| crystal | space group | case | functional | result | experiment |
|---|---|---|---|---|---|
| tetragonal CS2 | P42/mnm, no. 136 | - | DD-r²SCANH | theoretical smallest direct gap 5.702 eV | - |
| orthorhombic PdPu | Pnma, no. 62 | - | rVV10 | volume 23.9 Å³/atom | volume 23.62 Å³/atom (diffraction) |
| orthorhombic POCl3 | Pmn21, no. 31 | external pressure of 3 GPa | GW (G0W0 from HSE06) | theoretical smallest direct gap 8.477 eV; median energy of the optical transitions 14.25 eV | - |
| LaPd3Ge | Imma | - | hybrid DFT (HSE06) | density of states within about 0.2 eV of the Fermi level 0.401 states/eV per atom | - |
| h-BN | - | - | MS2 | mean electron effective mass 0.53 m_e | - |
| tetragonal PbMgP2 | I-42d, no. 122 | uniaxially strained by +2.4% along [001], zero transverse strain | r²SCANh | onset of strong absorption (10 per μm) 1.858 eV; reflectance at 589 nm 42.42 %; refractive index at 589 nm 4.292; extinction coefficient at 589 nm 1.345; refractive index at 193 nm 1.629; extinction coefficient at 193 nm 2.296 | - |
| hexagonal V2CO | P63/mmc, no. 194 | - | HISS | theoretical band gap 0.00 eV | - |
| In2CN2O2 | P63/mmc | - | DFT (r2SCAN) | theoretical band gap 2.46 eV | - |
| SnSiO4 | Cmmm | - | WC | hole mass (harmonic mean over directions) 1.349 m_e | - |
| tetragonal Cs2GeCl3Br | I4mm, no. 107 | - | B3LYP | theoretical band gap 2.86 eV | - |
| trigonal Pt2Sn2VS10 | P-3m1, no. 164 | - | PBE0 | net magnetic moment 0.07 μB/atom | - |
| Co3Si | P63/mmc | +3% uniaxial strain along [0001], other dimensions held | GFN1-xTB (tight binding) | energy relative to the unstrained cell 11.56 meV/atom; uniaxial stress, positive in tension 10.02 GPa | - |